DFT results

## Cs₂PbS₂O₈ in R3̄m
DFT (LDA) results
remark: doubtful: it includes the strain energy of another functional's geometry
ΔE_f: -2.0 eV/atom

## Mg6SSe2Te3 in Pm
r2SCAN+rVV10 results
ΔE_f: -1.3 eV/atom

## Al2GaB2P5 in Cm
DFT-PBEsol results
ΔE_f: -0.3 eV/atom

## W₃Mo₆Mn₂Cr in Imm2
DFT-r2SCAN results
ΔE_f: 0.2 eV/atom

## K₃AgZn₂Se₄ in Cm
DFT-r2SCAN results
ΔE_f: -1.0 eV/atom

## Sc2BiAsO6 in R3m
DFT-r2SCAN results
ΔE_f: -2.5 eV/atom

## CsK₂I₃ in P3̄m1
optB88-vdW results
ΔE_f: -1.8 eV/atom

## Pb₂SiGeC₂ in P3m1
DFT-HSE06 results
ΔE_f: 0.9 eV/atom

## AlRhF₆ in R3̄
MS2 results
remark: doubtful: it includes the strain energy of another functional's geometry
ΔE_f: -2.5 eV/atom

## BeZn3Se3Te in R3m
DFT-r2SCAN results
ΔE_f: -0.7 eV/atom

## Sr₂TeBr₂ in R3̄m
rVV10 results
ΔE_f: -2.1 eV/atom

## MoP4 in C2/c
PET-MAD-S 1.6 (machine-learned potential) results
ΔE_f: -0.4 eV/atom

## CuAsSe in P3̄m1
optB86b-vdW results
ΔE_f: 0.0 eV/atom

## TiCu₄ in I4/m
AM05 results
ΔE_f: -0.1 eV/atom
lab value: TiCu4 (Pnma): formation enthalpy = -27.65 kJ/mol, or -0.05731 eV/atom (calorimetry)

## Au₄CuSn₃ in Pmm2
r2SCAN+SOC results
ΔE_f: 0.0 eV/atom

## Ta2Ru3Al in P4/mmm
MS2 results
ΔE_f: -0.6 eV/atom

## K₂RbPS₄ in I4̄2m
DFT-HSE06 results
remark: doubtful: it includes the strain energy of another functional's geometry
ΔE_f: -1.0 eV/atom

## BaZn2MgSi2O8 in P-3
DFT-HSE06 results
ΔE_f: -2.6 eV/atom

## Ca₄AlGa₃O₁₀ in Fmm2
DFT-PBEsol results
ΔE_f: -2.6 eV/atom

## TaMn₄Ru in F4̄3m
DFT-r2SCAN results
remark: doubtful: the reference from which the result counts may be unsound
ΔE_f: 0.2 eV/atom

## Sn₃STe₃Se₂ in P1
HSE06+D3(BJ) results
remark: doubtful: it includes the strain energy of another functional's geometry
ΔE_f: -0.2 eV/atom

## MnAl₂ in P4/mmm
PET-OMat-S (machine-learned potential) results
ΔE_f: -0.2 eV/atom

## Zr3N2 in R-3m
DFT-r2SCAN results
ΔE_f: -1.6 eV/atom

## ScSe in P6₃mc
DFT-HSE06 results
remark: doubtful: it includes the strain energy of another functional's geometry
ΔE_f: -1.3 eV/atom

## Ge₄SnTe₅ in R3̄m
DFT-PBEsol results
ΔE_f: -0.1 eV/atom

## W₄S₅Se₃ in P3m1
r2SCAN+D3(BJ) results
ΔE_f: -0.8 eV/atom

## Lu₂C₃N₆ in R3̄c
DFT-PBEsol results
ΔE_f: -0.8 eV/atom

## BaTaN₂ in R3̄m
r2SCAN+D3(BJ) results
ΔE_f: -1.1 eV/atom

## Mg₂Au₄Se₃S₅ in P1
optPBE-vdW results
remark: doubtful: it includes the strain energy of another functional's geometry
ΔE_f: -0.5 eV/atom

## Ca₃AlGa₂Si₂TaO₁₄ in C2
DFT (LDA) results
remark: doubtful: it includes the strain energy of another functional's geometry
ΔE_f: -3.2 eV/atom

## MgHg₂ZnSe₄ in R3m
DFT-HSE06 results
ΔE_f: -0.7 eV/atom

## Mg₂PtZn in P4/mmm
DFT-HSE06 results
ΔE_f: -0.5 eV/atom